compound; space group; case; theory; remark; theoretical electronic band gap [eV]; experiment
CuMg2InS4; Pmn21, orthorhombic; -; HSE06; -; 2.46; -
LaAsOS2; P4/nmm; -; rev-vdW-DF2; -; 0.47; -
Ruddlesden-Popper barium orthostannate; I4/mmm, tetragonal; start: r²SCAN; GW (G0W0 from r²SCAN); -; 4.80; -
IrSb2; P21/c, monoclinic; -; HSE06; -; 0.77; band gap = 0.98 eV (polycrystal, from high-temperature transport measurements)
CaCd23Be6Se30; P1; -; HSEsol; -; 1.96; -
RbSmGeSe4; P212121, orthorhombic; -; HSE06; 4f levels left out; 2.54; band gap = 2.2 eV
Cu2ZnGeTe2Se2; C2, monoclinic; -; HSE06; -; 0.75; -
LaIn3S6; P21/m, monoclinic; start: HSE06; G0W0 from HSE06 with spin-orbit coupling; -; 2.14; -
Gd2Ru3Al; R-3m, rhombohedral; -; r²SCAN; -; 0.00; -
ZrTa3N6; P21/m, monoclinic; -; r²SCAN; -; 0.00; -
magnesium silicide (Mg2Si); Fm-3m, cubic; -; HSE06; -; 0.55; band gap = 0.77 eV (antifluorite, 0 K)
HfZr4N; C2/c, monoclinic; -; r²SCAN; -; 0.00; -
zincblende zinc telluride; -; -; DD-r²SCANH with spin-orbit coupling; -; 2.29; band gap = 2.2 eV (sphalerite)
K4SnSe4; Pnma, orthorhombic; -; DD-r²SCANH with spin-orbit coupling; -; 3.58; -
Sr4Ta2O9; P-3c1, trigonal; -; HSE06; -; 5.79; Sr4Ta2O9 (cubic): band gap = 4.81 eV (powder)
titanium disulfide (TiS2); R-3m, rhombohedral; -; r²SCAN+rVV10; -; 0.17; TiS2 (P-3m1): band gap = 0.3 eV (give or take 0.1, an indirect gap, at an unstated temperature, by angle-resolved photoemission, on a nearly stoichiometric sample)